Simulation summary

We ran DFT (PBEsol) on CaMnC2O6 (No. 148) and found that its net magnetization is 0.50 μB/atom. We ran PBEsol+SOC on Zr3Ir6Fe2Co (C2/m) and found that its net magnetization is 0.32 μB/atom. When MnGa2Se4 (I-4) (-1.2% biaxial strain in the (001) plane) is calculated with DFT (r2SCAN), the net magnetization is 0.71 μB/atom. When Zr2CoIr3In2 (No. 21) (+3% biaxial strain in the (010) plane) is calculated with DFT (PBEsol), the net magnetization is 0.07 μB/atom. We ran hybrid DFT (HSE06) on Ti2Cd (No. 194) and found that its net magnetization is 0.71 μB/atom. We ran mBEEF on Ti3Ge (No. 223) (on the lattice of Ti3Sn) and found that its net magnetization is 0.94 μB/atom. In the lab, MnSi (P213) shows a saturation moment per atom of 0.2 μB (B20, spontaneous moment per Mn; helimagnetic in zero field). We ran optB86b-vdW on B20 manganese silicide (No. 198) and found that its net magnetization is 0.49 μB/atom. When L10 IrMn (P4/mmm) (+0.75% uniaxial strain along [001]) is calculated with DFT-LDA, the net magnetization is 0.00 μB/atom. As measured, unstrained GdTaO4 (C2/c) has a saturation moment per atom of 1.147 μB (powder, saturating magnetisation at 2 K and 9 T). When M'-gadolinium orthotantalate (+2% biaxial strain in the (001) plane) is calculated with rev-vdW-DF2+U, the net magnetization is 1.17 μB/atom. We ran RS-DDH on BaSr2NiO4 (No. 15) and found that its net magnetization is 0.25 μB/atom. We ran WC on ordered Co2Si0.5Ge0.5 (No. 123) (remark: doubtful) and found that its net magnetization is 0.13 μB/atom. We ran hybrid DFT (HSE06) on CoPtAl2 (No. 4) and found that its net magnetization is 0.29 μB/atom. We ran hybrid DFT (HSE06) on VRuTaO6 (No. 102) (remark: doubtful) and found that its net magnetization is 0.00 μB/atom. When Ag3CoAl4 (No. 123) is calculated with LDA (VWN), the net magnetization is 0.04 μB/atom. We ran hybrid DFT (HSE06) on IrNi (P4/mmm) (on the lattice of IrRh) and found that its net magnetization is 1.05 μB/atom. When RuGe (No. 191) (on the lattice of FeGe) is calculated with hybrid DFT (HSE06), the net magnetization is 0.48 μB/atom. We ran hybrid DFT (HSE06) on NbRhCo4 (No. 216) and found that its net magnetization is 1.29 μB/atom. When Mg2VTaN4 (No. 10) is calculated with DFT (PBEsol), the net magnetization is 0.14 μB/atom. When ScIr2Pb (No. 225) is calculated with hybrid DFT (HSE06), the net magnetization is 0.26 μB/atom. We ran optPBE-vdW on Cs2AlVTe4 (No. 5) and found that its net magnetization is 0.25 μB/atom. Measurements on MnAu4 (I4/m) find a saturation moment per atom of 0.83 μB (macroscopic magnetization). When MnAu4 (No. 87) is calculated with BEEF-vdW, the net magnetization is 0.85 μB/atom. We ran hybrid DFT (HSE06) on cubic manganese hexafluorozirconate (-0.5% biaxial strain in the (001) plane) and found that its net magnetization is 0.62 μB/atom. In experiments on Mn2CoSn (F-43m), the saturation moment per atom is 0.745 μB (polycrystal, 5 K, SQUID). We ran optB88-vdW on Mn2CoSn (F-43m) (remark: doubtful: the run may have ended in a false, metastable or unconverged electronic or spin state) and found that its net magnetization is 1.87 μB/atom. Experimentally, Ni3Co (Fm-3m) has a saturation moment per atom of 0.9 μB (extrapolated to 0 K and infinite field, magnetic induction). We ran PBEsol+SOC on L12 Ni3Co (No. 221) and found that its net magnetization is 0.90 μB/atom.